{"compound": "filled skutterudite LaRu4Sb12", "method": "HSE06+D3", "remark": "perhaps far from converged in the k-mesh", "isotropic shear modulus [GPa]": 62.7, "isotropic Young's modulus [GPa]": 161, "isotropic Poisson's ratio": 0.286, "elastic constant C11 [GPa]": 249, "elastic constant C12 [GPa]": 64.4, "elastic constant C13 [GPa]": 64.4, "measured": "C11 = 167.6 GPa (single crystal, 77 K, ultrasound)"}
{"compound": "Heusler Rh2MnSn", "space_group": "Fm-3m", "method": "rev-vdW-DF2", "remark": "in its own antiferromagnetic order", "net moment [μB per atom]": 0.00, "measured": "saturation moment per atom = 0.775 μB (Heusler, 5 K)"}
{"compound": "Ag11 K1 O16 V4", "space_group": "Pbca", "method": "PBE0", "energy of formation [eV per atom]": -1.26}
{"compound": "monoclinic TlGaSe2", "space_group": "C2/c", "system": "on the r2SCAN+rVV10 structure", "method": "DFT-HSE06", "computed least direct gap [eV]": 1.91}
{"compound": "Cl1 Nb1 O8 Pb2 Se2", "space_group": "P2_1", "system": "using the r²SCAN-relaxed structure", "method": "evGW0", "computed band gap [eV]": 4.72, "measured": "Cl1 Nb1 O8 Pb2 Se2 (monoclinic): band gap = 3.67 eV"}
{"compound": "As2 Eu1 In2", "space_group": "P6_3/mmc", "method": "B3LYP", "energy of formation [eV per atom]": -0.77}
{"compound": "pyrochlore La2Hf2O7", "space_group": "Fd-3m", "method": "PBE0", "volume [Å³ per atom]": 14.2}
{"compound": "C15 TaCo2", "method": "r2SCAN+rVV10", "lattice constant a [Å]": 6.733, "measured": "a = 6.72 Å (β, C15 Cu2Mg type, high-temperature phase)"}
{"compound": "As2 Cd3", "space_group": "I4_1/acd", "method": "vdW-DF2", "energy of formation [eV per atom]": -0.09, "measured": "formation enthalpy = -41.84 kJ/mol, or -0.08673 eV/atom (tetragonal, 298 K)"}
{"compound": "Ca1 O1 S1 Zn1", "space_group": "P6_3mc", "method": "SCAN", "volume [Å³ per atom]": 17.1}
{"compound": "Cs2 Ge3 Se8 Zn1", "space_group": "P2_12_12_1", "method": "B3LYP", "remark": "it relaxed far from the starting structure", "energy of formation [eV per atom]": -0.76}
{"compound": "skutterudite EuOs4Sb12", "method": "HSE06+D3", "energy of formation [eV per atom]": -0.30}
{"compound": "Laves phase RbBi2", "method": "vdW-DF3-opt2", "lattice constant a [Å]": 9.555, "measured": "a = 9.609 Å (C15)"}
{"compound": "delafossite CoPdO2", "space_group": "R-3m", "method": "PBE0", "energy of formation [eV per atom]": -1.05}
{"compound": "Cs2SnP2Se6", "space_group": "P21/c", "system": "on the r2SCAN+rVV10 structure", "method": "HISS", "computed band gap [eV]": 3.04, "measured": "band gap = 2.06 eV (monoclinic)"}
{"compound": "B10 Ba2 O17", "space_group": "P-1", "system": "using the r²SCAN-relaxed structure", "method": "HSE06 with spin-orbit coupling", "computed least direct gap [eV]": 7.72}
{"compound": "Pb2Nb2O3(SeO3)4", "space_group": "C2/c", "method": "r2SCAN+D3", "energy of formation [eV per atom]": -1.59}
{"compound": "kesterite Cu2ZnGeSe4", "method": "r2SCANh", "computed band gap [eV]": 1.02, "measured": "band gap = 1.38 eV (powder, diffuse reflectance)"}
{"compound": "Hg3 Se4 Tl2", "space_group": "C2/c", "system": "r2SCAN+rVV10 optimized structure", "method": "r2SCAN0", "computed least direct gap [eV]": 2.76, "measured": "optical gap = 1.57 eV (at an unstated temperature)"}
{"compound": "CuCrO2", "space_group": "R-3m", "method": "r2SCAN+U", "lattice constant a [Å]": 2.972, "lattice constant c [Å]": 17.095, "measured": "a = 2.967, c = 17.021 Å (mcconnellite, powder, microwave fired, XRD)"}
{"compound": "rock-salt TiN", "method": "revTPSS", "remark": "without LO-TO splitting", "top optical phonon [cm⁻¹]": 545}
{"compound": "Ti2AlC MAX phase", "space_group": "P6_3/mmc", "method": "BEEF-vdW", "lattice constant a [Å]": 3.063, "lattice constant c [Å]": 13.720, "measured": "a = 3.04, c = 13.6 Å (MAX phase)"}
{"compound": "Au2 K2 S4 Sn1", "space_group": "P-1", "method": "PBE0", "remark": "it relaxed far from the starting structure", "computed least direct gap [eV]": 4.10}
{"compound": "Mo1 O7 Te1 Zn2", "space_group": "P2_1", "method": "DFT-PBE", "volume [Å³ per atom]": 15.1, "measured": "volume = 14.14 Å³/atom (293 K, diffraction)"}
{"compound": "B15 Na1", "space_group": "Imma", "method": "r2SCAN-L", "energy of formation [eV per atom]": -0.08}
{"compound": "NaInTe2", "space_group": "I4/mcm", "method": "r2SCAN0", "computed least direct gap [eV]": 2.50}
{"compound": "K4 Nb6 O17", "space_group": "Pna2_1", "method": "vdW-DF3-opt2", "computed least direct gap [eV]": 2.86, "measured": "band gap = 3.4 eV (layered structure)"}
{"compound": "corundum-type V2O3", "space_group": "R-3c", "method": "SCAN", "spin moment of V [μB]": 1.40, "measured": "ordered moment = 1.2 μB (for V)"}
{"compound": "otavite (CdCO3)", "method": "DFT-HSE06", "isotropic shear modulus [GPa]": 35.7, "isotropic Young's modulus [GPa]": 95.6, "isotropic Poisson's ratio": 0.341, "elastic constant C11 [GPa]": 184, "elastic constant C12 [GPa]": 93.1, "elastic constant C13 [GPa]": 73.6}
{"compound": "alpha-ZrSi", "method": "HSE06+D3", "lattice constant a [Å]": 6.864, "lattice constant b [Å]": 3.736, "lattice constant c [Å]": 5.222, "measured": "a = 6.993, b = 3.784, c = 5.3 Å (powder, Debye-Scherrer XRD, on the paper's own axes)"}
{"compound": "B20 FeGe", "space_group": "P2_13", "method": "r2SCAN0", "remark": "in its own antiferromagnetic order", "net moment [μB per atom]": 0.00, "measured": "saturation moment per atom = 0.5 μB (cubic B20)"}
{"compound": "CoTiO3", "space_group": "R-3", "method": "DFT-PBEsol", "lattice constant a [Å]": 4.986, "lattice constant c [Å]": 13.818, "measured": "a = 5.066, c = 13.918 Å (ilmenite type, 298 K, X-ray diffraction)"}